Calculated properties

Calculations on Fe3NiB2 (#63) (-2% (001) biaxial strain) with PET-OMat-S (machine-learned potential) yield a volume of 8.8 Å³/atom. Calculations on Sr2NI (#166) with GGA-PBE yield an ε_s of 16.5. With PET-MAD-S 1.6 (machine-learned potential), we obtain for AgAu2 (#63) (+0.5% (001) biaxial strain) a volume of 17.7 Å³/atom. With GFN1-xTB (tight binding), we obtain for GeC (Imm2) a volume of 14.6 Å³/atom. With GGA-PBE, we obtain for Ho2FeSi2 (#12) a volume of 18.6 Å³/atom. Calculations on Co2Ni9ZnO16 (#115) with PBE+U yield a magnetic moment of 0.00 Bohr magnetons per atom. With PET-OMat-S (machine-learned potential), we obtain for HfVTi2O8 (#35) (ε_biax = +1% in the (100) plane, all other strains zero) a strain energy of 3.708 meV per atom and a mean in-plane normal stress in the tension-positive convention of 5.139 GPa. With WC, we obtain for YTaO4 (#119) (lattice parameters set to ScTaO4 values) (remark: doubtful) an electron effective mass m* of 0.44 mₑ. With GGA-PBE, we obtain for CsCl-type LaMg a density ρ of 4.359 g/cc, a mean nearest-neighbour distance of 3.431 Å, an a-axis length of 3.962 Å and an average nearest-neighbor distance at the 8-coordinate La site of 3.431 Å. As measured, LaMg (Pm-3m) has a = 3.965 Å (CsCl type, 298 K). With r²SCAN, we obtain for CaAl2HfO6 (#155) a volume of 9.8 Å³/atom. With optB86b-vdW, we obtain for ScN (#216) (lattice parameters set to InN values) a K_0 of 100 GPa. Experimentally, ScN (Fm-3m) has a bulk modulus of 221 GPa (powder, synchrotron XRD in a diamond anvil cell to 53.9 GPa). With r²SCAN, we obtain for Rb2Ag2SiGeO6 (C2) a volume of 16.1 Å³/atom. With r²SCAN, we obtain for Sc2InN3 (#164) (uniaxially strained by -1% along [0001]) a calculated lowest direct band-gap energy E_dir of 2.553 eV. With GGA-PBE, we obtain for HfZr3S8 (I-42m) (at 1.5 GPa) a direction-averaged hole mass m_h (harmonic mean) of 0.444 mₑ. With SevenNet-0 (machine-learned potential), we obtain for D022 TiAl3 a volume of 16.0 Å³/atom. With LDA, we obtain for SiGe (P3m1) an a-axis length of 3.898 Å, a c lattice constant of 9.544 Å, a density ρ of 3.995 g/cc and a mean nearest-neighbour distance of 2.372 Å. Calculations on AlGaSb2 (P3m1) with HSE06@PBE yield a calculated lowest direct band-gap energy E_dir of 0.730 eV. With PET-OMAD-S (machine-learned potential), we obtain for AuCuSn2 (#164) (uniaxially strained by +3% along [0001]) a volume of 20.5 Å³/atom. Calculations on cubic double perovskite Sr2MnWO6 with HSEsol yield a largest local spin magnetic moment μ_spin of 4.505 Bohr magnetons. In the lab, Sr2MnWO6 (P21/c) shows an ordered moment of 4.54 μB (for Mn, 2.4 K, neutron powder diffraction). Calculations on BaTe3 (P-421m) with GW (G0W0@PBEsol) yield a calculated electronic band gap of 1.08 eV. With AM05, we obtain for Pt6GeSi2 (#189) (+2% (0001) biaxial strain) a D(E) averaged from about 0.2 eV below to about 0.2 eV above E_F of 0.205 states/eV per atom. Calculations on Al3GaO6 (Cm) with GGA-PBEsol yield a volume of 9.8 Å³/atom. Calculations on TiSn2SiO8 (#156) with PBE+U yield a calculated lowest direct band-gap energy E_dir of 3.061 eV. Calculations on Li2Co3NbO8 (#166) (uniaxially strained by -1% along [1-100]) with GGA-PBE yield an average lateral strain of 0.296 %.